Simulation summary

Formula & Space group & Case & Functional & Remark & Result & experiment \\
\hline
TaNbCN & No. 160 & (11$\bar{2}$0) surface, 7.8 Å thick film & GGA-PBE & - & density of states within about 0.2 eV of the Fermi level 0.401 states/eV per atom & - \\
AlB2-type molybdenum diboride & - & (10$\bar{1}$1) surface, 10.2 Å thick film & r²SCAN & - & density of states within about 0.2 eV of the Fermi level 0.346 states/eV per atom & - \\
SnMoS2Se2 & Cm & sheet, 1 layer & DFT-LDA & doubtful: the k-mesh, or the interpolation on it, may be too coarse & density of states within about 0.2 eV of the Fermi level 0.325 states/eV per atom & - \\
W-Mo-Al compound WMoAl$_{10}$ & No. 149 & V$_{\mathrm{Al}}^{0}$ defect (site 2 of 5), 36-site supercell & GGA-PBE & - & density of states within about 0.4 eV of the Fermi level 0.281 states/eV per atom & - \\
zinc-blende aluminum nitride & - & (110) surface, 9.3 Å thick film & WC & doubtful: it includes the strain energy of another functional's geometry & surface energy 2.5 J/m2 & - \\
KFe$_2$As$_2$ (potassium iron arsenide) & No. 139 & (101) surface, 3.6 Å thick film & GGA-PBEsol & - & net moment 0.9 μB/atom & - \\
NaBaIn2GaP4 & P-42m & - & GGA-PBE & - & calculated band gap 0.0 eV & - \\
WMoS$_4$ (tungsten molybdenum sulfide) & No. 160 & - & HSE & - & calculated widest gap near the Fermi level 1.354 eV; calculated gap between filled and empty levels 1.354 eV & Mo0.5W0.5S2 (R3m): optical gap = 1.87 eV (nanostructure, 1 layer, 295 K, reflectance contrast) \\
MnS (manganese sulfide) & No. 166 & V$_{\mathrm{Mn}}^{0}$ defect, 28-atom supercell, Mn-rich conditions & r²SCAN & - & defect formation energy 2.8 eV & - \\
monoclinic InGaAl₄P₆ & Cm, No. 8 & - & GFN1-xTB (tight binding) & - & bulk modulus 70 GPa & - \\
CaGe (calcium germanide) & - & slab model of the (001) surface, film thickness ~8 Å & PBEsol+U & - & work function 3.6 eV & - \\
CdHgSeTe & No. 156 & V$_{\mathrm{Te}}^{0}$ defect, 36-site supercell & GGA-PBEsol & - & mean outward shift of the defect site's first shell of neighbours -0.405 Å; largest shift of a host atom 0.833 Å & - \\
HfZr$_3$C$_4$ (hafnium zirconium carbide) & No. 221 & - & GGA-PBEsol & - & density of states within about 0.4 eV of the Fermi level 0.159 states/eV per atom; energy of mixing from ZrC and HfC in the Fm-3m structure 3.335 meV/atom & - \\
CuInS$_2$ (copper indium sulfide) & No. 156 & (11$\bar{2}$0) surface, 5.9 Å thick film & PET-OMat-S (machine-learned potential) & - & surface energy 0.3 J/m2 & - \\
HfO$_2$ (hafnium oxide) & No. 61 & (001) surface, 10.1 Å thick film & GGA-PBEsol & - & electron affinity 3.9 eV & HfO2 (phase not stated): electron affinity = 2.5 eV \\
MgCdZn$_2$S$_4$ (magnesium cadmium zinc sulfide) & No. 156 & (11$\bar{2}$0) surface, 9.8 Å thick film & HSE & - & electron affinity 3.3 eV & - \\
GaAlSeS$_2$ & No. 8 & - & GGA-PBEsol & doubtful & hole mass (harmonic mean over directions) 0.870 m_e & - \\
CoSi$_2$ (cobalt disilicide) & - & slab model of the (111) surface, ~9 Å thick, outermost Si replaced by Cu & GGA-PBEsol & - & mean distance to the nearest neighbour 2.250 Å; height between the outermost atoms 7.537 Å; distance from a replaced site to the nearest atom of the rest of the film 2.319 Å & - \\
LaYTa2O8 & P2 & - & GGA-PBE & - & energy of formation -3.3 eV/atom & - \\
Ba-Pt-Zn-Ga compound BaPtZnGa & No. 160 & - & r²SCAN & - & volume 24 Å³/atom & - \\
Ge$_5$SiN$_8$ & No. 82 & - & PBE+D3 & doubtful: it includes the strain energy of another functional's geometry & energy of formation -0.1 eV/atom & - \\
PdNiSi2 & Pmn21 & (100) surface, 10.2 Å film & r²SCAN & - & density of states within about 0.2 eV of the Fermi level 0.362 states/eV per atom & - \\
BaSr2Ti3O9 & P-3m1 & V substituting for Ti (site 1 of 2), 1 in 9 & DFT-LDA & - & net spin moment of the cell 0.999 μB; largest spin moment on one atom 0.595 μB & - \\
tetragonal strontium titanate & - & - & rigid-ion Morse (force field) & doubtful & volume 12 Å³/atom & volume = 11.84 Å³/atom (diffraction) \\
rhombohedral Na₂TiMoO₆ & R3 & Bi substituting for Ti (Bi_Ti), 1 in 4 & optB86b-vdW & doubtful & net spin moment of the cell 0.418 μB; largest spin moment on one atom 0.060 μB & - \\
Hf$_3$ZrSe$_8$ (hafnium zirconium selenide) & No. 10 & isolated sheet, 1 layer thick & HSE & - & calculated band gap 1.1 eV & - \\
TaMo$_2$N$_3$ (tantalum molybdenum nitride) & No. 25 & Nb$_{\mathrm{Ta}}$ defect, dopant: Nb, 25% & GGA-PBE & - & density of states within about 0.4 eV of the Fermi level 0.451 states/eV per atom & - \\
CdSiS$_3$ & No. 156 & isolated sheet, thickness of 2 layers & PBEsol+D3+SOC & - & density of states at the Fermi level 0.308 states/eV per atom & - \\
antiperovskite Ca3PbO & Pm-3m & Cd substituting for Pb, 1 in 8 & HSEsol & - & largest spin moment on one atom 0.000 μB & - \\
In$_2$GaAl$_3$N$_6$ (indium gallium aluminum nitride) & No. 156 & C$_{\mathrm{N}}$ defect (site 4 of 6), 1 out of 18 & r²SCAN & - & substitution energy 4.5 eV & - \\
Hf$_4$SeS$_7$ & - & isolated sheet & HSEsol & - & calculated band gap 1.7 eV & - \\
CdZn$_4$Te$_5$ (cadmium zinc telluride) & No. 119 & (100) surface, 8.9 Å thick film & GGA-PBEsol & - & calculated smallest direct gap 1.534 eV & - \\